First-principles data

Q: What does HSE03 give for BAl5N5P (space group P3m1)?
A: The theoretical smallest direct gap is 2.301 eV.

Task: estimate the r2SCAN result for Hf$_{2}$Ti$_{2}$AlN$_{3}$ (space group P6$_{3}$/mmc, no. 194) (-1% biaxial strain in the (0001) plane).
Answer: density of electronic states g(E) within roughly 0.4 eV on either side of the Fermi level 0.253 states/eV per atom, ΔE vs. the undeformed cell 3.345 meV/atom and mean in-plane stress σ$_{∥}$ (positive = tensile) -4.289 GPa

Task: estimate the PBE+U result for RbCuFeF$_{5}$ (space group Imma, no. 74).
Answer: net magnetic moment μ 0.62 μB/atom

Task: estimate the PET-OMat-S+D3(BJ) (machine-learned potential) result for La$_{2}$O$_{2}$Se (space group P-3m1, no. 164).
Answer: V/N 20.4 A^3/atom
When it is measured, the volume is 20.44 Å³/atom (diffraction).

Q: What does PET-OMat-S (machine-learned potential) give for TaSiC$_{2}$ (space group P3m1, no. 156)?
A: The Hill-averaged shear modulus G$_{H}$ is 76.74 GPa, the Hill Young's modulus E$_{H}$ is 203.1 GPa, the elastic stiffness c11 is 332.5 GPa, the elastic stiffness c12 is 90.58 GPa, the elastic stiffness c13 is 120.7 GPa and the elastic stiffness c33 is 406.6 GPa.

Q: What does PBEsol give for BiSbO$_{4}$ (space group P-4m2, no. 115) (at 15 GPa)?
A: The a-axis length is 3.581 angstrom, the lattice constant c is 5.471 angstrom, the mass per unit volume is 9.345 g/cm^3, the average distance from each atom to its closest neighbor is 2.163 angstrom and the relative volume variation is -8.276 %.

Q: What does PBE give for Sb$_{4}$Ga$_{3}$BN$_{8}$ (space group Pm, no. 6)?
A: The hole effective mass m$_{h}$* harmonically averaged over directions is 0.761 m0.

Q: What does PBEsol give for Li$_{3}$Hg (space group Fm-3m, no. 225) (+1.6% biaxial strain in the (110) plane)?
A: The V/N is 17.4 A^3/atom.
Measurements on unstrained Li3Hg (Fm-3m) find a volume of 17.65 Å³/atom (diffraction).

Q: What does PBE give for Cs$_{5}$Sr$_{2}$As$_{3}$ (space group I4/mmm, no. 139) (+1.5% biaxial strain in the (100) plane)?
A: The lattice constant c is 27.07 angstrom, the mass per unit volume is 4.006 g/cm^3, the average distance from each atom to its closest neighbor is 3.598 angstrom, the minimum first-shell distance around Cs is 3.758 angstrom, the first-shell Cs bond distance (max.) is 4.055 angstrom and the out-of-plane strain ε$_{⊥}$ for the (100) orientation is -1.258 %.

Task: estimate the PBE result for Hf$_{2}$NbTi$_{3}$C$_{6}$ (space group C2/m, no. 12) (-2.4% biaxial strain in the (001) plane).
Answer: V/N 10.8 A^3/atom

Task: estimate the PBE+D3(BJ) result for NbMoN$_{2}$Cl$_{2}$ (space group P-6m2, no. 187).
Answer: density of electronic states g(E) within roughly 0.2 eV on either side of the Fermi level 0.831 states/eV per atom

Task: estimate the PBEsol result for Ni$_{3}$Zn$_{3}$Ge$_{2}$ (space group Pm, no. 6).
Answer: minimum first-shell distance around Ni 2.489 angstrom and first-shell Ni bond distance (max.) 2.745 angstrom

Q: What does revTPSS give for a sheet of HfTiS4?
A: The electron affinity (EA) is 5.64 eV.

Q: What does PET-OMat-S (machine-learned potential) give for CoNi$_{7}$Si$_{3}$Ge (space group Pm, no. 6) (+2.4% uniaxial strain along [001], other dimensions held)?
A: The ΔE vs. the undeformed cell is 5.853 meV/atom and the σ (uniaxial, tension positive) is 6.736 GPa.

Q: What does LDA give for PbTa4C4Sn (space group P3m1) (remark: doubtful: it includes the strain energy of another functional's geometry)?
A: The formation energy per atom is 0.21 eV/atom.

Task: estimate the PET-MAD-S 1.6 (machine-learned potential) result for HfZrTiGeO$_{8}$ (space group I-4, no. 82) (+1.5% uniaxial strain along [001]).
Answer: V/N 10.6 A^3/atom

Q: What does PBEsol give for In$_{2}$NSb (space group Cm, no. 8) (-1.2% uniaxial strain along [100])?
A: The a-axis length is 13.04 angstrom, the lattice constant b is 3.943 angstrom, the lattice constant c is 7.281 angstrom, the mass per unit volume is 6.580 g/cm^3, the average distance from each atom to its closest neighbor is 2.326 angstrom and the minimum first-shell distance around N is 2.150 angstrom.

Q: What does PBEsol give for V2W2CN3 (space group Pmm2) (+1% biaxial strain in the (001) plane)?
A: The V/N is 9.5 A^3/atom.

Q: What does LDA give for Nb2NiCo3 (space group P63/mmc)?
A: The density of electronic states g(E) within roughly 0.4 eV on either side of the Fermi level is 1.484 states/eV per atom.

Task: estimate the PBE result for rhombohedral Sb (space group R-3m, no. 166) (+2% biaxial strain in the (0001) plane, other dimensions held).
Answer: lowest zone-center optical phonon frequency (negative if imaginary) 94.02 cm⁻¹

Q: What does PBE+D3(BJ) give for α-cristobalite GeO$_{2}$ (space group P4$_{1}$2$_{1}$2, no. 92)?
A: The V/N is 14.3 A^3/atom.
As measured, GeO2 (P42/mnm) has a volume of 9.23 Å³/atom (diffraction).

Task: estimate the PET-OMAD-S+D3(BJ) (machine-learned potential) result for InTe (space group P6$_{3}$/mmc, no. 194) (-3.6% biaxial strain in the (0001) plane, other dimensions held) (remark: without LO-TO splitting).
Answer: highest-frequency Γ mode without LO–TO splitting 224 cm⁻¹

Q: What does PBE+D3(BJ) give for NiAs-type BaO (space group P63/mmc) (-1% biaxial strain in the (0001) plane)?
A: The theoretical smallest direct gap is 2.482 eV.
In the lab, unstrained BaO (NaCl type, Fm-3m) shows a smallest direct gap of 3.98 eV (single crystal, 2 K, direct gap at X point).

Q: What does HSE06 give for a freestanding sheet of Mo2 Nb1 Re1 S8 (+2% biaxial strain in its plane)?
A: The electron affinity (EA) is 4.60 eV.